DFT results

At the PET-MAD-S 1.6 (machine-learned potential) level, Zr4Pt2NiPd in Pm (-0.8% biaxial strain in the (001) plane) shows a V/N of 18.5 Å³ per atom.

At the mBEEF level, tetragonal Y2MnPt4As3 in P-4m2 (remark: doubtful: it includes the strain energy of another functional's geometry) shows a formation energy per atom of -0.98 eV per atom.

According to r²SCAN, Ba2SbBr in R-3m (remark: doubtful) has a hole eff. mass (directional harmonic avg.) of 0.718 m0.

At the HSE06 level, orthorhombic Rh2Pt7 in Fmmm shows a calculated band-gap energy of 0.00 eV.

According to r²SCAN, MgYNO in Pca21 has a G_Hill of 82.31 GPa, a Young's modulus E in the Hill approximation of 202.7 GPa, a Poisson's ratio from the Hill-averaged bulk and shear moduli of 0.231, an isotropic aggregate V_P of 7.155 km s⁻¹ and a polycrystalline shear wave velocity of 4.231 km s⁻¹.

At the PBEsol level, Zr4Si4Te2SeS in Ama2 shows a D(E) averaged from about 0.4 eV below to about 0.4 eV above E_F of 0.194 states/eV per atom and an energy relative to the I4mm ordering of 2.201 meV/atom.

At the SevenNet-l3i5 (machine-learned potential) level, orthorhombic Hf2FeIr3 in Cmmm (uniaxial strain ε = +0.75% along [001]) shows a V/N of 16.2 Å³ per atom.

At the PBEsol level, monoclinic Li5BiO5 in C2/m shows a V/N of 10.6 Å³ per atom. When Li5BiO5 (Cm) is measured, the volume is 10.52 Å³/atom (diffraction).

According to LAK, tetragonal ordered Ge0.5Si0.5O2 in P-421m (+1.6% isotropic strain within the (100) plane) has a calculated band-gap energy of 3.78 eV.

At the PBEsol+DMFT level, TiCoSi in Pnma (at 2 GPa) shows a calculated band-gap energy of 0.00 eV.

According to WC, tetragonal Ba2Ni3Sb2O2 in I4/mmm has a D(E) averaged from about 0.2 eV below to about 0.2 eV above E_F of 0.645 states/eV per atom and a spin polarization P close to the Fermi level of -17.54 %.

At the PBEsol level, BiSb3Te6 in C2/c shows a D(E) averaged from about 0.4 eV below to about 0.4 eV above E_F of 0.586 states/eV per atom and an energy relative to the Imm2 ordering of 2.666 meV/atom.